Crystal & Symmetry & System & Functional & Remark & Result & expt. \\
\hline
Ta2WO8 & Cm & +2.25% biaxial strain in the (001) plane, other dimensions held & DFT (r2SCAN) & - & computed smallest direct gap 2.354 eV & - \\
KSmSe$_{2}$ & #166 & at p = 0.5 GPa & DFT (PBEsol) & - & lowest optical phonon at the zone centre (negative if imaginary) 99.07 cm⁻¹ & - \\
SrPtZnAl$_{2}$ & #107 & - & r2SCAN-L & - & energy of formation -0.67 eV/atom & - \\
Mo$_{2}$Pb$_{3}$Sb & #42 & - & DFT (PBEsol) & - & bulk modulus 114 GPa & - \\
CdSb$_{2}$ & #98 & -1.5% biaxial strain parallel to (110) & DFT (PBEsol) & without LO-TO splitting & top optical phonon 173 cm-1 & - \\
BaAlSn & #187 & - & hybrid DFT (HSE06) & without LO-TO splitting & top optical phonon 317 cm-1 & - \\
Sr2MnSO6 & Fm-3m & - & DFT (r2SCAN) & not the ground state & density 5.356 g/cm³; mean distance to the nearest neighbour 1.939 Å; lattice constant a 7.630 Å; mean distance from the S site to its 6 nearest neighbours 1.694 Å & - \\
TaPd$_{2}$ & #63 & -0.8% biaxial strain parallel to (001) & MACE-MPA-0 (machine-learned potential) & - & volume 16.0 Å³/atom & unstrained TaPd2 (Immm): volume = 15.36 Å³/atom (diffraction) \\
TaV$_{2}$W$_{2}$Mo & #38 & - & DFT (PBEsol) & - & computed band gap 0.00 eV & - \\
NiSi$_{2}$ & #225 & +2.25% biaxial strain parallel to (110) & GFN1-xTB (tight binding) & without LO-TO splitting & top optical phonon 206 cm-1 & - \\
CaCuBN & #129 & - & DFT (LDA) & - & energy of formation -0.85 eV/atom & - \\
tetragonal YSi$_{2}$ & - & +1.5% biaxial strain parallel to (110) & r2SCAN+SOC & - & density of states within about 0.2 eV of the Fermi level 0.394 states/eV per atom; energy relative to the unstrained cell 4.594 meV/atom; mean in-plane stress, positive in tension 2.467 GPa & - \\
Ta$_{2}$HfSi$_{2}$C$_{5}$ & #156 & - & PET-MAD-S 1.6 (machine-learned potential) & - & lowest optical phonon at the zone centre (negative if imaginary) 61.26 cm⁻¹ & - \\
skippenite (Bi$_{2}$Se$_{2}$Te) & #166 & - & optB86b-vdW & - & computed band gap 0.54 eV & Bi2Se2Te (alloy, R-3m): band gap = 0.25 eV (ARPES at 10-80 K) \\
Be$_{2}$CdPbSe$_{4}$ & #82 & - & hybrid DFT (HSE06) & - & density 5.693 g/cm³; mean distance to the nearest neighbour 2.388 Å; lattice constant a 6.042 Å; lattice constant c 10.44 Å; mean distance from the Pb site to its 4 nearest neighbours 2.918 Å & - \\
Mg2BeBN3 & P63/mmc & - & rSCAN & - & computed band gap 3.60 eV & - \\
zinc-blende MgSe & - & -0.8% biaxial strain parallel to (001) & DD-r2SCANH & - & computed smallest direct gap 4.478 eV & unstrained MgSe (zinc blende, F-43m): band gap = 4.05 eV (300 K) \\
Ge$_{4}$C & #160 & +2% biaxial strain parallel to (0001) & r2SCAN+SOC & - & volume 19.0 Å³/atom & - \\
Ba$_{2}$SrS$_{3}$ & #164 & - & DFT (PBEsol) & without LO-TO splitting & top optical phonon 246 cm-1 & - \\
Rb$_{2}$MgC$_{2}$O$_{6}$ & #166 & - & HSE06+BSE & - & binding energy of the lowest direct exciton 2.624 eV; refractive index at 589 nm with excitons 1.677 & - \\
ordered Sn$_{0.125}$Ge$_{0.75}$Si$_{0.125}$ & #82 & +1% biaxial strain parallel to (001) & DFT (r2SCAN) & without LO-TO splitting & top optical phonon 366 cm-1 & - \\
IrPdGeSi & Pmn21 & - & DFT (PBEsol) & - & lowest optical phonon at the zone centre (negative if imaginary) 89.62 cm⁻¹; electron-phonon coupling constant λ 0.378; electrons' mean free path at 300 K 6.506 nm & - \\
IrCo & #70 & - & DFT (LDA) & - & net moment 0.39 μB/atom & - \\
rock-salt InN & #225 & - & hybrid DFT (HSE06) & - & lattice constant a 4.639 Å; density 8.574 g/cm³; mean distance to the nearest neighbour 2.319 Å; shortest distance from In to its first shell of neighbours 2.319 Å; longest distance from In to its first shell of neighbours 2.319 Å & InN (hexagonal, P63mc): density = 6.88 g/cm³ (298 K) \\